Calculated properties

Task: estimate the DFT-r2SCAN result for ScNb₄Ge₃ [I4/mcm] (remark: the magnetic order is undecided).
Answer: largest atomic moment 0.21 μB, magnetisation 0.03 T, size of the spin polarisation at Fermi level 6 % and lead of parallel spins over the best other order 0.0 meV per magnetic atom

Task: estimate the DFT-r2SCAN result for YNi₇O₁₂ [Im3̄].
Answer: largest atomic moment 0.92 μB, magnetisation 0.45 T, size of the spin polarisation at Fermi level 78 % and lead of parallel spins over the best other order 7 meV per magnetic atom

Task: estimate the r²SCAN+rVV10 result for GdAg₈Hg₁₅BeB₇Se₃₂ [P4̄] (remark: the magnetic order is undecided).
Answer: largest atomic moment 7.00 μB, magnetisation 0.05 T and lead of parallel spins over the best other order 0.0 meV per magnetic atom

Task: estimate the DFT-r2SCAN result for Mn5FeGe3 [P63/mcm] (remark: the magnetic order is undecided).
Answer: largest atomic moment 3.51 μB, magnetisation 0.00 T, size of the spin polarisation at Fermi level 0.00 % and lead of parallel spins over the best other order -8 meV per magnetic atom

Q: What does DFT-r2SCAN give for LiFe4B4 [P42/n]?
A: The largest atomic moment is 1.80 μB, the magnetisation is 0.00 T, the size of the spin polarisation at Fermi level is 0.00 % and the lead of parallel spins over the best other order is -10 meV per magnetic atom.

Q: What does r²SCAN+U+rVV10 give for MnSe2O7 [C2/c]?
A: The largest atomic moment is 4.19 μB, the magnetisation is 0.00 T and the lead of parallel spins over the best other order is -6 meV per magnetic atom.

Task: estimate the r²SCAN+D4 result for LaTa₂W₂O₁₁Cl₂ [I4/mmm] (remark: the magnetic order is undecided).
Answer: largest atomic moment 0.13 μB, magnetisation 0.03 T and size of the spin polarisation at Fermi level 78 %

Task: estimate the OFR2 result for CoNi2 [P-3m1].
Answer: largest atomic moment 1.79 μB, magnetisation 1.12 T, size of the spin polarisation at Fermi level 71 % and lead of parallel spins over the best other order 23 meV per magnetic atom

Q: What does DFT-r2SCAN give for GdZr₆NbO₁₆ [P1] (remark: the magnetic order is undecided)?
A: The largest atomic moment is 6.84 μB, the magnetisation is 0.28 T and the lead of parallel spins over the best other order is 0.0 meV per magnetic atom.

Q: What does DFT-r2SCAN give for TaMnGa₂Al₄ [P4/mmm]?
A: The largest atomic moment is 2.68 μB, the magnetisation is 0.19 T, the size of the spin polarisation at Fermi level is 49 % and the lead of parallel spins over the best other order is 10 meV per magnetic atom.

Task: estimate the DFT-r2SCAN result for orthorhombic SrTcO₃.
Answer: largest atomic moment 1.49 μB, magnetisation 0.00 T and lead of parallel spins over the best other order -349 meV per magnetic atom
Experiment gives it an ordered moment of 1.9 μB (perovskite, powder, for Tc, earlier experiment).

Task: estimate the DFT-r2SCAN result for Cr₂SiB₂ [P4̄m2].
Answer: largest atomic moment 0.81 μB, magnetisation 0.00 T, size of the spin polarisation at Fermi level 0.00 % and lead of parallel spins over the best other order -13.8 meV per magnetic atom

Task: estimate the DFT-r2SCAN result for Ti₅Se₄ [I4/m] (remark: the magnetic order is undecided).
Answer: largest atomic moment 0.64 μB, magnetisation 0.00 T, size of the spin polarisation at Fermi level 0.00 % and lead of parallel spins over the best other order -4 meV per magnetic atom

Task: estimate the DFT-r2SCAN result for titanium monoxide (TiO) [Pm3̄m].
Answer: largest atomic moment 0.22 μB, magnetisation 0.21 T, size of the spin polarisation at Fermi level 14 % and lead of parallel spins over the best other order 7.4 meV per magnetic atom

Task: estimate the DFT-r2SCAN result for Sr₂CuRuO₆ [P4/mbm].
Answer: largest atomic moment 1.42 μB, magnetisation 0.00 T, size of the spin polarisation at Fermi level 0.00 % and lead of parallel spins over the best other order -24.3 meV per magnetic atom

Task: estimate the DFT-r2SCAN result for Ag3Nb4O12 [R-3].
Answer: largest atomic moment 0.30 μB, magnetisation 0.05 T, size of the spin polarisation at Fermi level 88 % and lead of parallel spins over the best other order 13 meV per magnetic atom

Q: What does r²SCAN+D4 give for yttrium dichloride (YCl₂) [P6₃/mmc]?
A: The largest atomic moment is 0.33 μB, the magnetisation is 0.00 T and the lead of parallel spins over the best other order is -1 meV per magnetic atom.

Q: What does DFT-r2SCAN give for Ce4IrO9 [Fmmm] (remark: the magnetic order is undecided)?
A: The largest atomic moment is 0.44 μB, the magnetisation is 0.06 T, the size of the spin polarisation at Fermi level is 100 % and the lead of parallel spins over the best other order is 0.2 meV per magnetic atom.

Q: What does DFT-r2SCAN give for FeNi2Zn [I4/mmm]?
A: The largest atomic moment is 3.11 μB, the magnetisation is 1.05 T, the size of the spin polarisation at Fermi level is 4 % and the lead of parallel spins over the best other order is 71 meV per magnetic atom.

Task: estimate the DFT-r2SCAN result for Cu₆AuO₈ [P2/m] (remark: the magnetic order is undecided).
Answer: largest atomic moment 0.56 μB, magnetisation 0.00 T, size of the spin polarisation at Fermi level 9 % and lead of parallel spins over the best other order -36 meV per magnetic atom

Q: What does DFT-r2SCAN give for Co₃PtO [R3̄m]?
A: The largest atomic moment is 2.00 μB, the magnetisation is 0.00 T, the size of the spin polarisation at Fermi level is 0.00 % and the lead of parallel spins over the best other order is -12 meV per magnetic atom.

Task: estimate the DFT-r2SCAN result for VW₄Pb [I4/mmm] (remark: the magnetic order is undecided).
Answer: largest atomic moment 1.47 μB, magnetisation 0.00 T, size of the spin polarisation at Fermi level 0.00 % and lead of parallel spins over the best other order -0.7 meV per magnetic atom

Task: estimate the DFT-r2SCAN result for RhPt₆Ge [Amm2] (remark: the magnetic order is undecided).
Answer: largest atomic moment 1.00 μB, magnetisation 0.15 T, size of the spin polarisation at Fermi level 14 % and lead of parallel spins over the best other order 3 meV per magnetic atom

Task: estimate the DFT-r2SCAN result for TaVC2 [R-3m].
Answer: largest atomic moment 0.57 μB, magnetisation 0.00 T, size of the spin polarisation at Fermi level 0.00 % and lead of parallel spins over the best other order -11 meV per magnetic atom

Q: What does DFT-r2SCAN give for RbKLi₂Mn₄As₄ [Pmma]?
A: The largest atomic moment is 4.06 μB, the magnetisation is 0.00 T and the lead of parallel spins over the best other order is -388 meV per magnetic atom.

Q: What does DFT-HSE06 give for Cr₈V₃O₁₈ [P1]?
A: The largest atomic moment is 2.47 μB, the magnetisation is 0.00 T and the lead of parallel spins over the best other order is -28 meV per magnetic atom.

Q: What does r²SCAN+U give for sarcopside Fe3(PO4)2 [P21/c] (remark: the magnetic order is undecided)?
A: The largest atomic moment is 3.49 μB, the magnetisation is 0.31 T and the lead of parallel spins over the best other order is -9 meV per magnetic atom.

Q: What does DFT-r2SCAN give for Gd16Si7O36(AsO4) [P1] (remark: the magnetic order is undecided)?
A: The largest atomic moment is 6.88 μB.

Task: estimate the DFT-r2SCAN result for FeRhIrGe [I4̄m2].
Answer: largest atomic moment 3.33 μB, magnetisation 0.87 T and size of the spin polarisation at Fermi level 2 %

Task: estimate the DFT-r2SCAN result for CrHf₂N₄ [P6₃/mmc] (remark: the magnetic order is undecided).
Answer: largest atomic moment 1.80 μB, magnetisation 0.27 T, size of the spin polarisation at Fermi level 63 % and lead of parallel spins over the best other order 0.0 meV per magnetic atom

Q: What does DFT-r2SCAN give for CoFe₃N₄ [P4̄3m]?
A: The largest atomic moment is 2.99 μB, the magnetisation is 0.17 T, the size of the spin polarisation at Fermi level is 34 % and the lead of parallel spins over the best other order is -103 meV per magnetic atom.

Q: What does DFT-r2SCAN give for CoPt₃Cu₂ [P4/mmm]?
A: The largest atomic moment is 2.26 μB, the magnetisation is 0.41 T, the size of the spin polarisation at Fermi level is 40 % and the lead of parallel spins over the best other order is 4 meV per magnetic atom.